DFT results

Crystal & Space group & System & Functional & Result & experiment \\
\hline
Pb2SrTe3 & P-3m1 & at the lattice parameters of SrSn2Te3 & HSE12 & calculated smallest valence-to-conduction band gap at the same k-point 1.825 eV; directionally averaged hole effective mass (harmonic mean) 0.227 m_0; G_VRH 26.10 GPa; polycrystalline Young's modulus (Hill) 66.26 GPa; C11 80.58 GPa; C12 23.64 GPa & - \\
Pt2Zr3S7Se3 & P3m1 & - & r2SCAN0 & calculated smallest valence-to-conduction band gap at the same k-point 2.314 eV & - \\
MgCdGe2O4 & Pmm2 & - & TASK & calculated smallest valence-to-conduction band gap at the same k-point 1.111 eV & - \\
β-GaS & P63/mmc & - & r2SCAN0 & calculated smallest valence-to-conduction band gap at the same k-point 3.764 eV & smallest direct gap 3.05 eV \\
CdSn4S4Te & I4/m & - & hybrid DFT (HSE06) & calculated smallest valence-to-conduction band gap at the same k-point 1.160 eV & - \\
ZrAg2Sr2Se4S & Cm & - & evGW@r2SCAN & calculated smallest valence-to-conduction band gap at the same k-point 1.627 eV & - \\
Sn2Fe3Nb2 & R3m & - & hybrid DFT (HSE06) & calculated smallest valence-to-conduction band gap at the same k-point 1.444 eV & - \\
perovskite TaKO3 & - & - & hybrid DFT (HSE06) & calculated smallest valence-to-conduction band gap at the same k-point 4.160 eV; G_VRH 137.7 GPa; polycrystalline Young's modulus (Hill) 339.9 GPa; C11 469.3 GPa; C12 85.62 GPa; C44 110.0 GPa & smallest direct gap 4.15 eV (295 K, spectroscopic ellipsometry), shear modulus 124 GPa, Young's modulus 316 GPa, C11 431 GPa (cubic, single crystal, 298 K), C12 102.7 GPa (cubic perovskite, single crystal, Brillouin scattering), C44 109 GPa (at room temperature) \\
SnBa2Te3 & C2/c & (001) biaxial strain, ε = +1.5% & DFT (r2SCAN) & calculated smallest valence-to-conduction band gap at the same k-point 2.095 eV & - \\
SnMgO3 & P4/mbm & - & hybrid DFT (HSE06) & calculated smallest valence-to-conduction band gap at the same k-point 3.448 eV; median energy of optical transitions 10.64 eV & - \\
GaInN2 & R3m & - & AM05 & calculated smallest valence-to-conduction band gap at the same k-point 0.240 eV & In0.5Ga0.5N (alloy, wurtzite, P63mc): band gap 1.75 eV (film, 295 K, optical absorption) \\
C2H9N11O8 & C2/c & under 1.5 GPa pressure & r2SCAN+rVV10 & calculated smallest valence-to-conduction band gap at the same k-point 3.252 eV & - \\